crystal	space group	functional	average volume per atom [Å³ per atom]	experiment
Tl2HfO3	P21/m	DFT (r2SCAN)	20.9	-
Nd2Ge2O7	Fd-3m	DFT (r2SCAN)	11.9	-
monoclinic HfTe3	P2_1/m	optB86b-vdW	28.8	-
orthorhombic AgSbS	Pnma	r2SCAN+rVV10	26.6	-
Ac6AsS5	P63/mmc	DFT (r2SCAN)	29.3	-
monoclinic NaRbGe2O5	P2_1	hybrid DFT (HSE06)	16.8	-
Y2TeO6	P321	DFT (r2SCAN)	13.7	Y2TeO6 (P212121): volume 13.08 Å³/atom (293 K, diffraction)
CsTi2Ta2Ru7Sb6	I-4m2	optB86b-vdW	20.7	-
monoclinic Ir3Ba2O8	C2/m	DFT (r2SCAN)	15.1	-
cubic SnRhMgLi	F-43m	r2SCAN+rVV10	16.0	-
orthorhombic Cr2FeO4	Cmcm	r2SCAN+U	9.6	Cr2FeO4 (Fd-3m): volume 10.50 Å³/atom (diffraction)
orthorhombic Nb2BiO6	Pmc2_1	DFT (r2SCAN)	13.7	-